DFT results

Bi4Cu4W7O29(SO3) (P1), (1-10) surface / r2SCAN (remark: perhaps lowered by a distortion) / surface energy: 0.48 J/m²
B2 C6 Ca1 (Fmm2) / r2SCAN+rVV10 / bulk modulus: 141 GPa
Bi1 Sn1 Ti6 (Amm2) / r2SCAN / largest atomic moment: 1.14 μB / magnetisation: 0.00 T / size of the spin polarisation at Fermi level: 0.00 % / lead of parallel spins over the best other order: -38 meV per magnetic atom
Ag1 B16 P16 Si31 (C2) / r2SCAN / density: 2.79 g/cm³ / energy above competing phases: 88 meV/atom / cohesive energy: 4.85 eV/atom
Nb7B6C3 (Cmmm) / r2SCAN / shear modulus: 214 GPa / Young's modulus: 517 GPa
Hf2 Ni3 Si1 (P63/mmc), (20-23) surface plane, non-spin-polarized / r2SCAN / surface energy: 2.32 J/m²
Al1 Cu2 Ga1 Te4 (I-4), Ag interstitial defect / the study of a defect in HSE06 (with r2SCAN+rVV10's lattice and size correction) / defect's donor level by HSE06, below the conduction-band bottom: 0.55 eV / defect's acceptor level by HSE06, above the valence-band top: 1.14 eV / defect's deepest level by HSE06, from the nearer band edge: 0.55 eV
Bi1 Sb3 Te6 (R3m) / r2SCAN+D4 / volume: 33.7 Å³ per atom
Bi2 Sn1 Zn1 (I-42d) / r2SCAN+rVV10 / bulk modulus: 42 GPa
Ag1 Al1 Cd2 O4 (I-42m) / r2SCAN / electronic permittivity by r2SCAN: 4.69
Gd1 Rh4 Sr1 (F-43m), (110) surface plane / r2SCAN / surface energy: 1.58 J/m²
As3 Cd2 P1 Sn2 (C2), (201) surface plane / r2SCAN+rVV10 / surface energy: 0.75 J/m²
orthorhombic NdBO3 / DD-r2SCANH (remark: 4f levels left out) / excess of the least direct gap over the band gap by DD-r2SCANH: 0.00 eV
Ga4GeSb2Te (I-42m), (102) surface / r2SCAN+rVV10 (remark: about 0.3 eV more on a face of like energy) / semilocal electron affinity: 4.06 eV / semilocal ionisation energy: 4.67 eV
Dy1 Nd1 Te2 (R3m) / r2SCAN+rVV10 / density: 7.72 g/cm³ / energy above competing phases: -9 meV/atom / states at Fermi level: 0.27 per eV per atom
Cs3 F7 Ir1 (P4/mbm) / r2SCAN (remark: the magnetic order is undecided) / largest atomic moment: 0.51 μB / magnetisation: 0.05 T / lead of parallel spins over the best other order: 0.0 meV per magnetic atom
As1 Ga3 Se1 Te2 (Cm), Co substitutional on Ga / the study of a defect (r2SCAN+rVV10, against HSE06's band edges) / defect's formation energy in mid-gap, under the growth that favours it: 0.94 eV
Nd3S2I5 (Pnma), (010) surface / r2SCAN+rVV10 (remark: 4f levels left out) / ionization potential: 6.40 eV
Ti3 Zr1 (P63/mmc), (21-30) surface plane / r2SCAN / surface energy: 2.00 J/m²
TiFeCoSi (F-43m) / r2SCAN / shear modulus: 128 GPa / Young's modulus: 319 GPa
Al4 Pu1 (Imma) / r2SCAN / density: 6.22 g/cm³ / energy above competing phases: 2 meV/atom / cohesive energy: 3.84 eV/atom / states at Fermi level: 0.67 per eV per atom [measured: density 6.02 g/cm³ (UAl4 type, X-ray)]
In5 Li1 S8 (F-43m) / r2SCAN+rVV10 / density: 4.43 g/cm³ / energy above competing phases: -18 meV/atom / cohesive energy: 3.69 eV/atom
tetragonal CaTiO3 / r2SCAN / volume: 11.2 Å³ per atom [measured: volume 11.76 Å³/atom (298 K, diffraction)]
La1 O6 Y3 (Ia-3), Br interstitial defect / the study of a defect (r2SCAN, against HSE06's band edges) / defect's formation energy in mid-gap, under the growth that favours it: 4.32 eV / interstitial's formation energy in mid-gap, from its element: 3.00 eV
Be15 Cr1 S16 (R3m) / r2SCAN (remark: the magnetic order is undecided) / net magnetic moment: 0.12 μB per atom
T1-Mo5Si3, (310) surface plane / PBEsol / surface energy: 2.84 J/m²
Ag2 Sn2 Sr1 (I4/mmm), (112) surface plane / r2SCAN / surface energy: 0.66 J/m²
Heusler Co2FeGe (Fm-3m), (110) surface, slab: large / r2SCAN / adsorption energy of H2O by r2SCAN: -0.50 eV / adsorption energy of NH3 by r2SCAN: -0.79 eV / adsorption energy of H2O less that of NH3 by r2SCAN: 0.289 eV
MnAl2O4 spinel (Fd-3m) / r2SCAN+U / net magnetic moment: 0.00 μB per atom
Ca2 Ge1 O4 (Pnma) / HSE06 with spin-orbit coupling / calculated band gap: 5.46 eV
Al3 Fe4 Si1 (P-1), (1-10) surface plane / r2SCAN / work function: 4.58 eV
O4 Ti1 Zn2 (I-42d), (110) surface plane / r2SCAN / ionization potential: 7.79 eV